Calculated properties

| Formula | Space group | Case | Method | Remark | Result | experiment |
|---|---|---|---|---|---|---|
| ordered Ta0.5Nb0.5N | P-6, hexagonal | - | DFT-LDA | - | DOS within ~0.4 eV of E_F 0.139 states/eV per atom | - |
| RuCoAl2 | Fm-3m | -2.4% uniaxial strain along [111], other dimensions held | GGA-PBE | - | DOS within ~0.2 eV of E_F 0.500 states/eV per atom; average Fermi velocity 4.764 10⁵ m/s; E(ε) − E(0) 8.619 meV atom⁻¹; uniaxial stress (+ tensile, − compressive) -9.499 GPa | - |
| Sb3GaSe4Te2 | - | 2D sheet | GGA-PBEsol | doubtful: the k-points may have missed a band edge, or a crossing of bands | ionization potential (IP) 5.1 eV | - |
| GeSb2SeTe3 | R3m, rhombohedral | - | rev-vdW-DF2 | - | formation energy 0.0 eV atom⁻¹ | - |
| 3R-CuYO2 | - | - | GGA-PBEsol | doubtful | harmonic average of the effective mass of holes over crystal directions 1.608 m_0 | - |
| SrSi2Ge | P4/mmm, tetragonal | pressure: 0.5 GPa | r²SCAN | - | average volume per atom 21 Å³ per atom | - |
| Bi3SbPO4Cl | Cm, monoclinic | (001) in-plane biaxial strain of +2.4% | GGA-PBE | - | average volume per atom 20 Å³ per atom | - |
| ordered Cd0.2Hg0.2Zn0.6S | R3m, rhombohedral | (0001) in-plane biaxial strain of -0.8% | PET-OMat-S (machine-learned potential) | - | E(ε) − E(0) 0.946 meV atom⁻¹; average in-plane stress (tensile positive) -0.862 GPa | - |
| ordered Ge0.6Si0.4 | R3m, rhombohedral | (100) in-plane biaxial strain of -1.5% | Tersoff (force field) | - | average volume per atom 21 Å³ per atom | - |
| RbLi2Sb | Fm-3m | - | MACE-MPA-0 (machine-learned potential) | - | VRH shear modulus G 8.44 GPa; E_VRH 22.93 GPa; C11 55.24 GPa; C12 12.78 GPa; C44 4.03 GPa; ν_VRH 0.358 | - |
| TeSeO6 | Pmma, orthorhombic | - | GGA-PBE | doubtful | formation energy -0.3 eV atom⁻¹ | - |
| InTe | - | 2D sheet | DFT-LDA | - | mean 2D Young's modulus 18.56 N/m | - |
| GeSi2N4 | P21/m, monoclinic | [010] axis strained by +1.6%, remaining dimensions unchanged | HSE06@PBE | - | computed band gap E_g 5.0 eV | - |
| CsTi2CP | P4mm | - | GGA-PBEsol | - | ρ 3.796 g/cm3; ⟨d_NN⟩ 2.372 Å; lattice parameter a 4.043 Å; c-axis length 7.267 Å; mean first-shell distance ⟨R⟩ for the Cs site 3.159 Å | - |
| cubic BaTiO3 | Pm-3m | -4.5% biaxial strain in the (001) plane, other dimensions held | GGA-PBEsol | without LO-TO splitting | ω_max(Γ) 575 cm-1 | unstrained BaTiO3 (tetragonal perovskite, P4mm): highest zone-centre phonon 520 cm⁻¹ (powder, 300 K, Raman spectroscopy) |
| ZrPdSe4 | P2/m | on the lattice of ZrPdTe4 | GGA-PBEsol | doubtful | DOS within ~0.2 eV of E_F 0.327 states/eV per atom | - |